Computed values

| Crystal | Space group | System | Method | Remark | Result | expt. |
|---|---|---|---|---|---|---|
| iron selenide FeSe | P4/nmm | 2D sheet, thickness 1 layer | DFT-LDA | doubtful | E_vac − E_F 4.58 eV | FeSe (P4/nmm): work function = 5.05 eV (on the (001) face, by laser photoemission, on a cleaved crystal) |
| C54 TiSi2 | Fddd | (001) surface, 10.7 Å film | DFT-LDA | - | E_vac − E_F 3.90 eV | TiSi2 (Fddd): work function = 3.95 eV |
| Ge3SiO8 | Cmmm | - | HSE06@PBE | - | calculated largest eigenvalue gap in the neighborhood of the Fermi level 4.291 eV; calculated energy gap between occupied and unoccupied states 4.291 eV | - |
| LaScSi | I4/mmm | (100) surface, 6.5 Å film | WC | - | density of states within about 0.2 eV of the Fermi energy 1.489 states/eV per atom | - |
| Hf4C3N | Pm-3m | neutral hafnium vacancy (V(Hf)) (next to 4 C and 2 N), 32-atom simulation cell | GGA-PBE | - | density of states within about 0.4 eV of the Fermi energy 0.183 states/eV per atom | - |
| InGaSe2 | P-3m1 | sheet, 1 layer | PBE+D3(BJ) | doubtful | electron affinity (EA) 4.45 eV | - |
| L12-ordered PtFe3 | - | (111) face, 4.2 Å thick film | GGA-PBEsol | - | net magnetic moment μ 2.21 μB per atom | - |
| hexagonal perovskite NiRbCl3 | - | - | GGA-PBEsol | - | net magnetic moment μ 0.40 μB per atom | - |